DFT results

crystal & symmetry & case & measured & method & remark & result \\
\hline
MgB₂ZrO₆ & R3̄, No. 148 & -2.25% (0001) biaxial strain & - & PET-OMat-S (machine-learned potential) & - & energy relative to the unstrained cell 10.72 meV/atom; mean in-plane stress, positive in tension -7.527 GPa \\
ZnCdGeSiO6 & R3 & +2% uniaxial strain along [0001] & - & HSE06@PBE & - & calculated smallest direct gap 4.282 eV \\
ThRu2Ge2 & I4/mmm & +1.6% uniaxial strain along [110] & - & DFT-PBEsol & - & lowest optical phonon at the zone centre (negative if imaginary) 88.99 cm⁻¹ \\
WHfSTe₃ & - & 2D form & - & DFT-PBEsol & - & density of states within about 0.2 eV of the Fermi level 0.471 states/eV per atom; mean in-plane Young's modulus of the sheet 59.95 N/m \\
Mg2GeSiN4 & Pc & +2% uniaxial strain along [100] & - & HSE06@PBE & - & calculated smallest direct gap 5.062 eV \\
TiSiO₄ & Cmmm, No. 65 & - & - & DFT (LDA) & - & electron effective mass 0.82 electron masses \\
WMo & R3̄m, No. 166 & - & - & SevenNet-0 (machine-learned potential) & - & formation energy 0.10 eV per atom \\
MgZn₂O₃ & Cm, No. 8 & +2.4% (100) biaxial strain & - & DFT-PBEsol & - & volume 12.1 Å³ per atom \\
Cu₂Ga₂HfSnO₈ & Imm2, No. 44 & - & - & DFT-PBEsol & - & formation energy -1.69 eV per atom \\
Cd6Se5Te & Cm & - & - & PET-MAD-S 1.6 (machine-learned potential) & - & shear modulus (Hill average) 14.29 GPa; Young's modulus (Hill average) 38.81 GPa \\
Rb2TlScCl6 & Fm-3m & - & - & DFT-HSE06 & - & calculated smallest direct gap 4.404 eV \\
InSb & P4/mmm, No. 123 & - & InSb (F-43m): volume 33.85 Å³/atom (diffraction) & DFT (LDA) & - & volume 26.2 Å³ per atom \\
cubic CsGeI₃ & - & - & CsGeI3 (R3m): band gap 1.63 eV & GW (G0W0@PBE) & - & calculated smallest direct gap 1.120 eV \\
Na₂NiO₂ & Immm, No. 71 & +2% uniaxial deformation along [100] & - & DFT-PBEsol & - & longest distance from Ni to its first shell of neighbours 1.886 Å; mean transverse strain -0.355 % \\
Ga2AsSb & R3m & on the lattice of In2AsSb & - & DFT-PBEsol & doubtful & density of states within about 0.2 eV of the Fermi level 0.079 states/eV per atom \\
MgCuO₂ & P4mm, No. 99 & - & - & rev-vdW-DF2 & - & formation energy -1.56 eV per atom \\
AlTa₂C₃ & Cmcm, No. 63 & - & - & PET-OMat-S (machine-learned potential) & - & bulk modulus 272 GPa \\
ScZnAlO₄ & R3m, No. 160 & -2% (0001) biaxial strain & - & DFT-PBEsol & - & lowest optical phonon at the zone centre (negative if imaginary) 104.3 cm⁻¹ \\
GaAl₃N₄ & P4̄3m, No. 215 & - & - & DFT-PBE & - & hole mass (harmonic mean over directions) 0.633 m_e \\
HfZrSi₃Ge & Cm, No. 8 & with the lattice vectors of HfTiSi₃Ge & - & optB88-vdW & - & density of states within about 0.4 eV of the Fermi level 0.260 states/eV per atom \\
Pb₄SnTe₅ & I4/mmm, No. 139 & - & - & DFT-PBE & - & volume 35.0 Å³ per atom \\
Mn₂CrO₄ & C2/c, No. 15 & - & - & DFT-PBEsol & - & volume 10.5 Å³ per atom \\
In₄As₃Sb & Cm, No. 8 & -0.8% uniaxial deformation along [100] & - & DFT-PBEsol & - & longest distance from In to its first shell of neighbours 2.797 Å; mean transverse strain 0.203 % \\
WO₃ & P4/nmm, No. 129 & +2.25% uniaxial deformation along [001] & unstrained WO3 (P21/c): electron mass 0.9 m_e (298 K, approximate value) & DFT-PBEsol & doubtful & electron effective mass 0.24 electron masses \\
Cs₃LuBr₆ & Fm3̄m, No. 225 & - & - & DFT-r2SCAN & - & formation energy -2.18 eV per atom \\
Ti₂CuAl & P4/mmm, No. 123 & with the lattice vectors of Pt₂CuAl & - & DFT-r2SCAN & - & calculated band gap 0.00 eV \\
zinc-blende CdS & F4̄3m, No. 216 & at 2 gigapascals & CdS (wurtzite, zincblende) at ambient pressure: hole mass 0.8 m_e (300 K) & DFT-r2SCAN & - & hole mass (harmonic mean over directions) 0.331 m_e \\
PdNi₉Al₂ & P4/mmm, No. 123 & - & - & rSCAN & - & density of states within about 0.4 eV of the Fermi level 0.931 states/eV per atom; spin polarisation near the Fermi level -55.35 %; largest spin moment on one atom 0.686 μB \\
TaNbW₂ & F4̄3m, No. 216 & - & - & rev-vdW-DF2 & without LO-TO splitting & highest zone-center phonon 235 cm⁻¹ \\
3C-SiC & F-43m & +2.4% uniaxial strain along [001] & unstrained SiC (3C (zinc blende), F-43m): highest zone-centre phonon 797.5 cm⁻¹ (292 K, FTIR reflectance) & RPBE & without LO-TO splitting & highest zone-center phonon 758 cm⁻¹ \\
LiFeP₂O₇ & P2₁, No. 4 & -2% uniaxial deformation along [001] & - & SevenNet-l3i5 (machine-learned potential) & not the ground state & energy relative to the unstrained cell 1.417 meV/atom; uniaxial stress, positive in tension -1.813 GPa \\
willemite-II Si₃N₄ & I4̄3d, No. 220 & - & Si3N4 (P63/m): volume 10.42 Å³/atom (diffraction) & DFT (LDA) & - & volume 9.4 Å³ per atom \\